| Compound | Space group | System | Theory | Remark | Result | lab value |
|---|---|---|---|---|---|---|
| LaPdGa2Si | Imm2 | - | optB86b-vdW | - | atomic volume 18.9 Å³/atom | - |
| L10 iron platinum | - | - | r2SCAN | - | total magnetic moment per atom 1.77 μ_B/atom | net moment 1.7 μB/atom |
| tetragonal magnesium wolframate (MgWO4) | I4_1/a | - | r2SCAN | - | max. Γ phonon freq. (computed cell) 905.4 cm⁻¹ | - |
| MgSc2InN | P4/mmm | - | HSE06 | - | formation energy from the elements -1.01 eV atom⁻¹ | - |
| trigonal Ru2Al | P-3m1 | with the lattice vectors of Cu2Al | LDA | - | total magnetic moment per atom 0.12 μ_B/atom | - |
| orthorhombic YHfNO2 | I2_12_12_1 | - | PBEsol | - | effective mass of electrons 0.54 m₀ | - |
| monoclinic Ag2AuTeSe3Br | Cm | - | PBEsol | - | formation energy from the elements -0.06 eV atom⁻¹ | - |
| orthorhombic HfTe | Pnma | - | LDA | - | density of electronic states g(E) within roughly 0.4 eV on either side of the Fermi level 0.396 states/eV per atom | - |
| cubic La6LuScO2 | Fm-3m | - | HSE06 | - | calculated E_g 0.00 eV | - |
| monoclinic GaBrI2 | C2/m | under 4.5 GPa pressure | HISS+SOC | - | calculated direct band gap 3.413 eV | - |
| CdTiN2 | R-3m | - | MACE-MPA-0 (machine-learned potential) | - | formation energy from the elements -0.62 eV atom⁻¹ | - |
| PbSi3CGe3 | Amm2 | - | PET-OMAD-S (machine-learned potential) | - | formation energy from the elements 0.43 eV atom⁻¹ | - |
| cubic SbRh3 | Pm-3m | -2.4% isotropic strain within the (001) plane | r2SCAN | without LO-TO splitting | highest optical phonon frequency at Γ 251 cm⁻¹ | - |
| rhombohedral Ga2Al2BAs5 | R3m | +1% isotropic strain within the (10-10) plane | r2SCAN50 | - | atomic volume 20.8 Å³/atom | - |
| rhombohedral SnPb3S3Se | R3m | - | HSE06 | - | effective mass of electrons 0.15 m₀ | - |
| rhombohedral Ca4TeSe3 | R-3m | - | LDA | - | atomic volume 25.8 Å³/atom | - |